Calculated properties

crystal	symmetry	system	measured	functional	calculated electronic band gap [eV]
Ru2MoHf3	-	(110) film, about 11 Å thick, with iridium in place of the outermost ruthenium	-	HSE06	0.00
rubidium hexafluororuthenate(V)	R-3m, no. 166	-	-	r2SCAN+D3(BJ)-ATM	2.10
Ir3CuAg2Ni	Cm, no. 8	-	-	HSE06	0.00
SrGeF6	Fm-3m	(110) surface, 14.9 Å film	-	HSE06	6.99
AgW6(10-11) surface	R-3, no. 148	7.8 Å slab	-	PBEsol	0.00
YCaS2(11-20) surface	P6_3/mmc, no. 194	7.7 Å slab	-	HSE06	0.00
AlRbPH(11-20) surface	P6_3mc, no. 186	9.9 Å slab	-	HSE06	2.39
Sr2Zr3O8	C2/m	-	-	r2SCAN+D3(BJ)	4.44
MnCo3Fe6Ni6	I4mm	-	-	PBEsol+DMFT	0.00
LaCuGa	P-62m	(10-10) surface, 6.1 Å film	-	r2SCAN+SOC	0.00
Cu2Sb-type MnAlGe	P4/nmm	-	band gap = 0 eV (metallic, no gap)	r2SCAN	0.00
Cu6TaTi2(11-20) surface	P6/mmm, no. 191	10.9 Å slab	-	r2SCAN+SOC	0.00
V3TaO10	P1, no. 1	-	-	HSE06	3.12
TaHfS2Se2	C2/m, no. 12	sheet, 4L	-	HISS	0.00
NbZr2HfN4	R-3m, no. 166	-	-	PBEsol	0.00
Cu2ScCaGe2(11-20) surface	P-3m1, no. 164	8.4 Å slab	-	r2SCAN+SOC	0.00
VTa3Hf2C6(100) surface	C2/m, no. 12	9.4 Å slab	-	r2SCAN+SOC	0.00
EuLi2GeS4(100) surface	I-42m, no. 121	16.2 Å slab	bulk EuLi2GeS4 (tetragonal, I-42m): band gap = 2.54 eV	HSE06	1.81
ZnNiPtHf(100) surface	I-4m2, no. 119	7.9 Å slab	-	HSEsol	0.00
strontium hydride iodide	P4/nmm, no. 129	sheet, 1 layer thick	-	rVV10	3.99
Ni3Ru4(001) surface	C2/m, no. 12	22.8 Å slab	-	HSE06	0.00
Cu2ZnSnSeSTe2	Cm	-	-	HSE06	0.35
ZnRh5Mg4(110) surface	P4/mmm, no. 123	6.5 Å slab	-	PBEsol	0.00
Al3PAs2(010) surface	Imm2, no. 44	6.0 Å slab	-	WC	0.42
PtNa2S2(010) surface	Immm, no. 71	6.6 Å slab	-	HISS+SOC	2.97
Ni2WTi3(110) surface	P4/mmm, no. 123	4.4 Å slab	-	HSE06	0.00
ZnIr2Zr	Fm-3m, no. 225	-	-	HSE06	0.00
Zn8Ta	I4/mmm, no. 139	-	-	r2SCAN+SOC	0.00
Ga5CuTi4(110) surface	P4/m, no. 83	17.5 Å slab	-	HSE06	0.00
Ag2CuSnSe4	I-42m	-	-	HSE06	0.00
GaZn2NO2(100) surface	Cmc2_1, no. 36	4.8 Å slab	-	PBEsol	1.70
SrPbSe2	P4/mmm	(110) surface, 18.4 Å film	-	vdW-DF3-opt2	1.22